Computed values

With PBE, we obtain for tetragonal ordered Hf0.4Zr0.2Ti0.4N in I4/mmm a lattice parameter a of 3.152 Å, a c of 22.25 Å, a calculated density of 9.222 g/cm3 and an avg. NN distance rNN of 2.148 Å.
With PBE, we obtain for orthorhombic Hf1 O4 W1 in Pmn21 (at a pressure of 2 GPa) a lattice parameter a of 3.022 Å, a cell length b of 9.790 Å, a c of 4.890 Å, a calculated density of 9.786 g/cm3, an avg. NN distance rNN of 2.015 Å and a ⟨dNN⟩ (W site, 6-fold coordination) of 2.054 Å.
With PBEsol, we obtain for tetragonal ordered BaZr0.5Ti0.5O3 in P4/mmm (at a pressure of 8 GPa) a lattice parameter a of 5.670 Å, a c of 4.043 Å, a calculated density of 6.512 g/cm3, an avg. NN distance rNN of 2.143 Å, a shortest Ba–neighbor distance in the first coordination shell of 2.835 Å and a maximum distance from Ba to its first-shell neighbors of 2.848 Å.
With PBE, we obtain for tetragonal Cu4 La2 Ni2 P5 in I4/mmm a lattice parameter a of 4.039 Å and a c of 24.66 Å.
Calculations on trigonal Ca1 O2 Zn1 in P3m1 (-3% (11-20) biaxial strain) with LDA yield a lattice parameter a of 3.422 Å, a c of 5.214 Å, a calculated density of 4.172 g/cm3, an avg. NN distance rNN of 1.989 Å, a shortest Zn–neighbor distance in the first coordination shell of 1.909 Å and a maximum distance from Zn to its first-shell neighbors of 2.071 Å.
With PBE, we obtain for orthorhombic Ag1 Cu1 S1 in Cmcm (+3% (001) biaxial strain) a lattice parameter a of 4.093 Å, a cell length b of 7.043 Å, a c of 8.233 Å, a calculated density of 5.695 g/cm3, an avg. NN distance rNN of 2.364 Å and a shortest Cu–neighbor distance in the first coordination shell of 2.332 Å. Experiment gives Ag1 Cu1 S1 (Cmcm) a = 4.06, b = 6.66, c = 7.99 Å (diffraction, on the paper's own axes). Experiment gives unstrained Ag1 Cu1 S1 (stromeyerite, Cmcm) a density of 6.26 g/cm³ (calculated from X-ray cell).
With r2SCAN, we obtain for rhombohedral C2 Hf1 N3 Ti4 in R3m (-1% (0001) biaxial strain) a lattice parameter a of 3.046 Å, a c of 37.66 Å, a calculated density of 7.175 g/cm3, an avg. NN distance rNN of 2.142 Å, a shortest Ti–neighbor distance in the first coordination shell of 2.118 Å and a maximum distance from Ti to its first-shell neighbors of 2.180 Å.
Calculations on rhombohedral Cd1 Pb1 Te2 in R-3m (-1.5% (0001) biaxial strain) with PBEsol yield a lattice parameter a of 4.339 Å, a c of 21.86 Å, a calculated density of 8.036 g/cm3, an avg. NN distance rNN of 3.052 Å, a shortest Cd–neighbor distance in the first coordination shell of 3.004 Å and a maximum distance from Cd to its first-shell neighbors of 3.004 Å.
With PBE, we obtain for tetragonal Ba2 Hf1 O4 in I4/mmm a lattice parameter a of 4.193 Å, a c of 13.62 Å, a calculated density of 7.170 g/cm3 and an avg. NN distance rNN of 2.271 Å.
Calculations on tapiolite-(Mn) (MnTa2O6) with PBE+U yield a lattice parameter a of 4.835 Å and a c of 9.383 Å. In experiments on it, a = 4.773, c = 9.31 Å (trirutile).
With PBEsol, we obtain for hexagonal Cu2 La1 in P6/mmm (-1.5% (11-20) biaxial strain) a lattice parameter a of 4.248 Å, a c of 3.686 Å, a calculated density of 7.555 g/cm3, an avg. NN distance rNN of 2.650 Å, a shortest La–neighbor distance in the first coordination shell of 3.044 Å and a maximum distance from La to its first-shell neighbors of 3.102 Å. Measurements on unstrained Cu2 La1 (P6/mmm) find a = 4.345, c = 3.819 Å (diffraction).
With PBE, we obtain for orthorhombic Au4 Cu2 Ho3 Mn5 in Pmmn a lattice parameter a of 4.416 Å, a cell length b of 13.12 Å and a c of 8.939 Å.
With PBEsol, we obtain for CuPt-ordered In0.5Ga0.5As (uniaxial [0001] strain of +0.5%) a lattice parameter a of 4.156 Å, a c of 20.55 Å, a calculated density of 5.420 g/cm3, an avg. NN distance rNN of 2.510 Å, a shortest In–neighbor distance in the first coordination shell of 2.589 Å and a maximum distance from In to its first-shell neighbors of 2.638 Å.
Calculations on InGa5SbAs5 in P3m1 with r2SCAN yield a lattice parameter a of 4.116 Å, a c of 20.19 Å, a calculated density of 5.379 g/cm3, an avg. NN distance rNN of 2.474 Å, a shortest In–neighbor distance in the first coordination shell of 2.580 Å and a maximum distance from In to its first-shell neighbors of 2.816 Å.
Calculations on trigonal Ba1 C1 O1 Sn1 in P3m1 with PBEsol yield a lattice parameter a of 3.776 Å, a c of 6.561 Å, a calculated density of 5.823 g/cm3, an avg. NN distance rNN of 2.226 Å, a shortest Ba–neighbor distance in the first coordination shell of 2.408 Å and a maximum distance from Ba to its first-shell neighbors of 2.408 Å.
With PBE, we obtain for orthorhombic B2 Ga1 P3 in Cmc21 (+1.2% (100) biaxial strain) a lattice parameter a of 3.372 Å, a cell length b of 18.29 Å, a c of 5.724 Å, a calculated density of 3.467 g/cm3, an avg. NN distance rNN of 2.048 Å and a shortest B–neighbor distance in the first coordination shell of 1.991 Å.